KFePtO4 (space group P-1) by Boltzmann equation in r²SCAN+U -> relative contribution of phonon coherences to the lattice thermal conductivity at 300 K (BTE, r2SCAN+U) 3.72 %, r2SCAN+U average phonon linewidth-to-frequency ratio at 300 K 1.5 %
NaCoO2 (space group P63mc) by Boltzmann equation in r²SCAN+U -> relative contribution of phonon coherences to the lattice thermal conductivity at 300 K (BTE, r2SCAN+U) 0.00 %, lattice thermal conductivity anisotropy κ_max/κ_min at 300 K (r2SCAN+U, BTE) 4.54, lattice thermal conductivity along the least conductive direction at 300 K (BTE, r2SCAN+U) 10.70 W/m-K, mean relative phonon linewidth at 300 K (BTE, r2SCAN+U) 0.70 %, r2SCAN+U BTE lattice thermal conductivity κ_lat at 300 K, averaged over x, y and z 35.95 W/m-K, κl,avg at T = 300 K and grain size d = 20 nm from r²SCAN+U 13.5 W/m-K; vs experimental value: NaCoO2 (R-3m): thermal conductivity = 37 W/(m K) (in the basal plane, 300 K)